Simulation summary

Compound, Space group, Case, Functional, Remark, Result, experiment
V3ZnN2, "P63/mmc, no. 194", -, SevenNet-0 (machine-learned potential), -, ΔHf -0.81 eV atom⁻¹, -
Cu4NiAl5, "P4/mmm, no. 123", -, r2SCAN meta-GGA, -, mass density 5.885 g/cm3; average nearest-neighbor distance 2.528 Å; cell length a 2.945 Å; c 14.57 Å; average distance from the Cu site to its 8 nearest neighbors 2.554 Å, -
NiTa2Cl12, "P-1, no. 2", -, HSE06 hybrid DFT, -, calculated E_gap 3.55 eV, -
Li6PO5Cl, F-43m, -, r²SCAN0, -, calculated E_gap 8.51 eV, -
FePdNi, "P-6m2, no. 187", -, MACE-MPA-0 (machine-learned potential), without LO-TO splitting, highest optical phonon frequency at Γ 240 cm^-1, -
Ag5PO4F2, "Amm2, no. 38", -1.5% [100] uniaxial strain, HSE06 hybrid DFT, -, calculated minimum direct band gap 2.023 eV; strain energy per atom 0.751 meV/atom; tension-positive uniaxial stress -1.071 GPa, -
Zn5Sc3, "Cmmm, no. 65", -, TM, -, calculated E_gap 0.00 eV, -
α-quartz silicon(IV) oxide, "P3121, no. 152", -, rSCAN, -, calculated E_gap 6.47 eV, "band gap = 8.9 eV (hexagonal, direct)"
cubic perovskite strontium ferrate(IV), -, -, rSCAN, -, total magnetic moment per atom 0.78 Bohr magnetons per atom, "saturation moment per atom = 0.7 μB (in a saturating field, 4 K, pulsed-field magnetization along [111])"
Nb5C4N, "R-3m, no. 166", 10 GPa, AM05, -, calculated E_gap 0.00 eV, -
NbNi2Al3, "P4/mmm, no. 123", -, HSE06 hybrid DFT, -, calculated E_gap 0.00 eV, -
LaPb2BiO6, "R-3, no. 148", -, PBE0@PBE, -, calculated E_gap 3.53 eV, -
DyFe3B2, "P6/mmm, no. 191", +6.75% shear deformation between [11-20] and [0001], HSE06 hybrid DFT, -, calculated E_gap 0.00 eV, -
PdAu4, "Immm, no. 71", -, vdW-DF-cx, -, atomic volume 16.9 Å^3/atom, -
FeIr3, "P63/mmc, no. 194", -, DFT (PBEsol), not the ground state, mass density 19.62 g/cm3; average nearest-neighbor distance 2.622 Å; cell length a 5.384 Å; c 4.264 Å; average distance from the Fe site to its 12 nearest neighbors 2.657 Å, "FeIr3 (chengdeite, Pm-3m): density = 19.3 g/cm³ (X-ray density)"
Ti4SnS10, "C2/m, no. 12", +2.4% (001) biaxial strain, rev-vdW-DF2, -, strain energy per atom 5.869 meV/atom; average in-plane stress (tensile positive) 2.048 GPa, -
In2Ga3AlAs6, "C222, no. 21", -, HSE06 hybrid DFT, -, atomic volume 24.6 Å^3/atom, -
C3H20Cl2N2O5Pt, "P-1, no. 2", 1.5 GPa, r²SCAN+D3(BJ), -, maximum distance from Pt to its first-shell neighbors 2.583 Å, -
Sr3Au2Sn3Pb, "P1, no. 1", "ordered, space group P1, 50% unlike pairs", r2SCAN meta-GGA, doubtful: this method may have relaxed the cell to another structure than the given one, atomic volume 29.6 Å^3/atom, -
WZnGa2, "I-4m2, no. 119", -, DFT (PBEsol), "doubtful: differences from other cells or methods may come from unequal k-meshes, smearings or other settings", Voigt–Reuss–Hill shear modulus 102.5 GPa; Young's modulus (Voigt–Reuss–Hill average) 254.8 GPa; c11 285.3 GPa; c12 151.4 GPa; c13 78.47 GPa; c33 301.8 GPa, -
ordered FeAl1.5Ga0.5, "Fd-3m, no. 227", -, DFT (PBEsol), -, atomic volume 13.2 Å^3/atom, -
In3Ga3N2As4, "P3m1, no. 156", -, DFT (PBEsol), -, Voigt–Reuss–Hill shear modulus 36.37 GPa; Young's modulus (Voigt–Reuss–Hill average) 94.36 GPa; c11 127.1 GPa; c12 51.75 GPa; c13 47.50 GPa; c33 152.2 GPa, -
Ru3GaGe2, "P-6m2, no. 187", -, r²SCAN+SOC, -, electronic density of states near the Fermi level (within about 0.4 eV) 1.119 states/eV per atom, -
LiAcFeH6, "P3m1, no. 156", -, DD-r²SCANH, -, calculated E_gap 2.49 eV, -
Mg2Au2Ga, "Fdd2, no. 43", -, PET-MAD-S 1.6 (machine-learned potential), -, ΔHf -0.42 eV atom⁻¹, -
MnCu4Hg5, "P4/mmm, no. 123", +1.2% (001) biaxial strain, MACE-MPA-0 (machine-learned potential), -, atomic volume 17.1 Å^3/atom, -
CH3Br, "P21/c, no. 14", same cell size and shape as CH3Cl, rVV10, -, average nearest-neighbor distance 1.266 Å; Br-site bond distance averaged over the first neighbor shell 1.973 Å, -
MgCd2Te3, "Cc, no. 9", +1% [010] uniaxial strain, HSE06 hybrid DFT, -, maximum distance from Cd to its first-shell neighbors 2.850 Å; average lateral strain -0.334 %, -
K2CdSiTe4, Fmm2, +0.75% biaxial strain in the (010) plane, DFT (PBEsol), -, atomic volume 31.9 Å^3/atom, -
C18H10F2N2O4, P-1, -, r²SCAN+D3(BJ), without LO-TO splitting, highest optical phonon frequency at Γ 3240 cm^-1, -
LiSeAsS, "Cm, no. 8", "(100) plane strained biaxially by +1%, remaining dimensions unchanged", MN12-SX, -, calculated E_gap 1.07 eV, -
Pb4SnSe4Te, "R3m, no. 160", -, DFT-LDA, doubtful: the gap is so narrow that the bands may be crossed or inverted, calculated E_gap 0.11 eV, "Pb4SnSe4Te (alloy, Fm-3m): band gap = 0.14 eV (300 K, handbook value)"